{"formula": "In3AlGa2N6", "sg": "P31m", "case": "-1.5% uniaxial strain along [0001]", "xc": "MACE-MPA-0 (machine-learned potential)", "cell volume per atom [A^3/atom]": 13.5}
{"formula": "orthorhombic CrYO₃", "case": "biaxial ε_∥ = -1%, (100) plane", "xc": "MACE-MPA-0+D3(BJ) (machine-learned potential)", "remark": "not the ground state", "cell volume per atom [A^3/atom]": 11.1}
{"formula": "WC", "sg": "Cmcm, #63", "experimental value": "WC (P-6m2): volume = 10.38 Å³/atom (diffraction)", "xc": "SevenNet-l3i5 (machine-learned potential)", "cell volume per atom [A^3/atom]": 11.1}
{"formula": "Ag2TeO3", "sg": "C2/m", "case": "-1% uniaxial strain along [100]", "experimental value": "unstrained Ag2TeO3 (P21/c): volume = 15.13 Å³/atom (diffraction)", "xc": "DFT-PBE", "cell volume per atom [A^3/atom]": 20.3}
{"formula": "VWO₄", "sg": "Pna2₁, #33", "xc": "PBE+U", "cell volume per atom [A^3/atom]": 11.3}
{"formula": "Nb6AsP5", "sg": "Cm", "xc": "PET-MAD-S 1.6 (machine-learned potential)", "cell volume per atom [A^3/atom]": 16.2}
{"formula": "Ti₂NbHfO₈", "sg": "Cmm2, #35", "xc": "DFT-PBE", "cell volume per atom [A^3/atom]": 11.6}
{"formula": "Zr₃BaO₆", "sg": "R32, #155", "case": "P = 10 GPa", "xc": "DFT (LDA)", "cell volume per atom [A^3/atom]": 12.5}
{"formula": "Nb₂FeNaO₆", "sg": "P4/mmm, #123", "xc": "MACE-MPA-0 (machine-learned potential)", "cell volume per atom [A^3/atom]": 12.9}
{"formula": "Al₆P₅As", "sg": "P3m1, #156", "case": "P = 2 GPa", "xc": "GFN1-xTB (tight binding)", "cell volume per atom [A^3/atom]": 20.9}
{"formula": "SnS₂", "sg": "I4̄2d, #122", "xc": "PBE+D3", "cell volume per atom [A^3/atom]": 27.4}
{"formula": "FeSb", "sg": "P6₃/mmc, #194", "xc": "DFT-PBE", "remark": "not the ground state; doubtful", "cell volume per atom [A^3/atom]": 18.4}